Computed values

- CdHgSTe (space group Pmm2): Stillinger-Weber (force field) min. optical phonon freq. at Γ (imag. as negative) 43.30 cm^-1
- ordered Cd₀.₇₅Hg₀.₂₅Se₀.₅Te₀.₅ (space group Pmm2, No. 25): DFT-LDA enthalpy of formation -0.36 eV/atom
- Mn2FeCo3Ni6 (space group Pmm2): r2SCAN meta-GGA (remark: doubtful: it includes the strain energy of another functional's geometry) enthalpy of formation -0.12 eV/atom
- high-temperature tetragonal La₂NiO₄: r2SCAN meta-GGA electronic DOS in a window of about ±0.2 eV centered on the Fermi energy 0.263 states/eV per atom, spin polarization ratio near the Fermi energy -67.05 %, highest spin moment of any atom 1.025 Bohr magnetons [lab value: La2NiO4 (P42/ncm): ordered moment = 1.7 μB (for Ni, roughly)]
- CuAu-ordered copper gallium selenide: GGA-PBE atomic volume 23.4 Å³/atom [lab value: CuGaSe2 (I-42d): volume = 21.76 Å³/atom (293 K, diffraction)]
- Ga4Al2NAs5 (space group P3m1): GFN1-xTB (tight binding) bulk modulus B 65 GPa
- WSiC2 (space group I-42d): GGA-PBEsol electronic DOS in a window of about ±0.2 eV centered on the Fermi energy 0.625 states/eV per atom
- MnAu4 (space group I4/m): GGA-PBE ρ 16.20 g/cm3, ⟨dNN⟩ 2.861 Å, unit-cell parameter a 6.560 Å, cell length c 4.016 Å, mean bond length between the Mn site and its 12 nearest neighbours 2.891 Å [lab value: density = 16.7 g/cm³ (ordered tetragonal), a = 6.45, c = 4.03 Å (D1a)]
- hafnium trisulphide (HfS₃) (space group P2₁/m, No. 11), -1% [001] uniaxial strain: CHGNet 0.3.0+D3(BJ) (machine-learned potential) strain-induced change in total energy 0.293 meV/atom, stress along the uniaxial loading direction (positive for tension) -0.245 GPa
- ordered InSe₀.₅S₀.₅, 2D form, in-plane uniaxial ε = +2%, ⊥ shortest lattice translation: GGA-PBEsol min. optical phonon freq. at Γ (imag. as negative) 38.52 cm^-1
- Sc₂AlN₃ (space group C2/m, No. 12): GGA-PBEsol conduction-band effective mass 0.26 m_e
- h-boron nitride: rev-vdW-DF2 atomic volume 9.0 Å³/atom [lab value: volume = 9.04 Å³/atom (diffraction)]
- ordered W₀.₅Mo₀.₅N (space group P3̄m1, No. 164): PW91 electronic DOS in a window of about ±0.2 eV centered on the Fermi energy 0.447 states/eV per atom, ⟨vF⟩ 7.278 10⁵ m/s
- YIr5 (space group P6/mmm): r2SCAN meta-GGA atomic volume 17.2 Å³/atom
- SnCO₄ (space group C2/m, No. 12): r2SCAN meta-GGA (remark: doubtful) direction-averaged hole mass mh (harmonic mean) 2.275 m_e
- ordered Hg₀.₈Zn₀.₂Te (space group Imm2, No. 44): vdW-DF-cx enthalpy of formation -0.14 eV/atom
- H (space group Cmce): GW (G0W0@PBE) theoretical E_gap 14.97 eV [lab value: H2 (solid, P63/mmc): optical gap = 10.9 eV (electronic excitation threshold at zero pressure)]
- Cd₂AgIn (space group F4̄3m, No. 216): GGA-PBEsol min. optical phonon freq. at Γ (imag. as negative) 64.58 cm^-1
- MgAg₂GeTe₄ (space group I4̄, No. 82), (001) in-plane biaxial strain of -1.6%: GGA-PBEsol theoretical Eg (direct) 0.258 eV
- PtNi3SnSi (space group P3m1): GGA-PBEsol atomic volume 13.4 Å³/atom
- table salt (NaCl): CHGNet 0.3.0+D3(BJ) (machine-learned potential) atomic volume 21.6 Å³/atom [lab value: volume = 22.43 Å³/atom (diffraction)]
- ordered Sn₀.₅Si₀.₅C (space group P3m1, No. 156): GGA-PBEsol ρ 5.427 g/cm3, ⟨dNN⟩ 1.974 Å, unit-cell parameter a 3.320 Å, cell length c 10.95 Å, mean bond length between the Sn site and its 4 nearest neighbours 2.113 Å
- ordered W₀.₂₅Mo₀.₇₅Se₀.₅Te₁.₅ (space group P3m1, No. 156): rev-vdW-DF2 (remark: doubtful) conduction-band effective mass 0.50 m_e
- K₂Y₂V₃O₁₀ (space group I4/mmm, No. 139): PBE+U enthalpy of formation -2.83 eV/atom
- CaPbTi2O6 (space group P4mm), at 7.5 GPa: GGA-PBE volume strain εV -12.01 %
- TiV₂NbO₈ (space group Cmmm, No. 65), (100) in-plane biaxial strain of +2.4%: GGA-PBEsol magnetic moment per atom 0.25 μ_B/atom
- silver gallium diselenide (AgGaSe₂) (space group P3m1, No. 156): GGA-PBEsol ρ 5.592 g/cm3, ⟨dNN⟩ 2.439 Å, unit-cell parameter a 4.103 Å, cell length c 6.835 Å, mean bond length between the Ga site and its 4 nearest neighbours 2.509 Å [lab value: AgGaSe2 (chalcopyrite, I-42d): density = 5.84 g/cm³ (X-ray)]
- indium(II) telluride-II: r2SCAN meta-GGA electronic DOS in a window of about ±0.2 eV centered on the Fermi energy 0.473 states/eV per atom, ⟨vF⟩ 9.563 10⁵ m/s
- ordered MgS₀.₅Se₀.₅ (space group P4̄m2, No. 115): GGA-PBEsol static dielectric constant ε0 7.0
- wurtzite zinc(II) sulfide: PET-OMat-S (machine-learned potential) (remark: without LO-TO splitting) maximum zone-center phonon frequency (no LO-TO splitting) 323 cm^-1 [lab value: ZnS (F-43m): highest zone-centre phonon = 277 cm⁻¹ (Raman scattering at room temperature)]
- Ni₃Fe (space group Pmmn, No. 59): GGA-PBE electronic DOS in a window of about ±0.2 eV centered on the Fermi energy 0.891 states/eV per atom, spin polarization ratio near the Fermi energy -63.79 %, highest spin moment of any atom 2.844 Bohr magnetons, relative energy E_rel (reference: R3̄m structure) -63.34 meV/atom [lab value: Ni3Fe (Cu3Au type, Pm-3m): ordered moment = 2.97 μB (for Fe, ordered, neutron diffraction)]
- ordered Mg₀.₅Cd₀.₅C₆ (space group P6/mmm, No. 191): GGA-PBE (remark: doubtful: it relaxed to a cell whose proportions differ from the given one's by over 8%) enthalpy of formation 0.07 eV/atom